1. L21 Co2TiGa: BLYP ΔEf -0.44 eV/atom [experiment: formation enthalpy -216.8 kJ/mol (powder, 298 K, high-temperature direct synthesis calorimetry)]